DFT results

rev-vdW-DF2 predicts that Zn7PdSb16F64 in C2/m has a volume of 14.9 Å³ per atom.

r2SCAN gives Lu₃NbO₇ in P1 a density of 8.83 g/cm³ and a cohesive energy of 7.11 eV/atom.

r²SCAN+rVV10 predicts that In₉Se₈ in P-6m2 has a volume of 32.9 Å³ per atom.

r²SCAN+rVV10 predicts that Rb₂YHfO₃N in Cmce has a shear modulus of 58 GPa and a Young's modulus of 147 GPa.

HSE06 predicts that Sn2GeS3 in Pnma has a calculated band gap of 1.07 eV.

rev-vdW-DF2 gives the (0001) surface of Cu2Sc5Te8 in R-3m a work function of 5.72 eV.

the study of doping limits (r²SCAN+rVV10, against HSE06's band edges) predicts that ordered Mg₀.₂Cd₀.₈O in R-3m has a p-type doping limit above the valence-band top of 0.51 eV and a n-type doping limit below the conduction-band bottom of -1.70 eV.

r2SCAN gives MgNiIr₄Zn₂ in Pmm2 a largest atomic moment of 0.75 μB, a magnetisation of 0.14 T, a size of the spin polarisation at Fermi level of 34 % and a lead of parallel spins over the best other order of 10 meV per magnetic atom.

r2SCAN gives NiCo2Te6 in C2/m a formation energy of -0.15 eV per atom.

HSE06 gives CaSnN2 in I-42d a calculated least direct gap of 2.31 eV and a calculated band gap with spin-orbit coupling of 2.31 eV. Measurements on CaSnN2 (R-3m) find a band gap of 2.3 eV (UV-vis diffuse reflectance).

r²SCAN+rVV10 predicts that K₃SbH₂ in P3₁ has a formation energy of -0.43 eV per atom.

a fit to the RPA's screening (on r²SCAN's bands) predicts that CaBAsO₅ in P2₁/c has an inverse range of the screening of 1.44 Å⁻¹.

r2SCAN gives Y₂Zr₂O₇ in Fd-3m a calculated band gap of 3.40 eV.

r²SCAN+U gives Mn₂Ti₃SnO₁₂ in P-42₁m (remark: the magnetic order is undecided) a largest atomic moment of 2.62 μB, a magnetisation of 0.38 T and a lead of parallel spins over the best other order of -1 meV per magnetic atom.

r2SCAN predicts that Sc₂S₃ in P-1 (remark: with most of the surface rearranged) has a mean surface energy of the equilibrium shape of 0.27 J/m², a share of the equilibrium shape on its main form of face of 67 %, a flatness of the equilibrium shape of 3.64, an elongation of the equilibrium shape of 1.43, a sphericity of the equilibrium shape of 0.62 and a formation energy of a 5 nm particle of -2.097 eV per atom.

optB88-vdW predicts that TeSeO₄ in P2₁ has a calculated least direct gap of 3.06 eV.

r2SCAN predicts that the (100) ordered Ba₁.₅Sr₀.₅Ge surface in P2₁/m has a surface energy of 0.46 J/m².

r2SCAN predicts that MgAlBO₄ in Pc has a density of 3.48 g/cm³ and a cohesive energy of 6.26 eV/atom. As measured, MgAlBO4 (sinhalite, Pnma) has a density of 3.52 g/cm³ (single crystal, brownish-green natural gem, highest values found).

r2SCAN predicts that Co2FeAl in Fm-3m (elements: metals) has an energy of the cheapest swap of two unlike atoms of 0.34 eV.

r²SCAN+rVV10, with faces that a learned potential relaxed and DFT didn't gives wurtzite ZnSe a formation energy of a 5 nm particle, from slabs that a learned potential relaxed and DFT didn't of -0.715 eV per atom.

r2SCAN gives Sc₆B₈NF in R3m a net magnetic moment of 0.00 μB per atom.

r²SCAN+rVV10 gives AgHg₂CdInTeS₄ in C222₁ a formation energy of -0.43 eV per atom.

RPBE predicts that the (10-10) Co₃Ga surface in P6₃/mmc has an adsorption energy of O by RPBE of 0.38 eV.

r²SCAN+D4 predicts that Ti₂N₃H₂ in R-3m has a calculated band gap of 0.00 eV.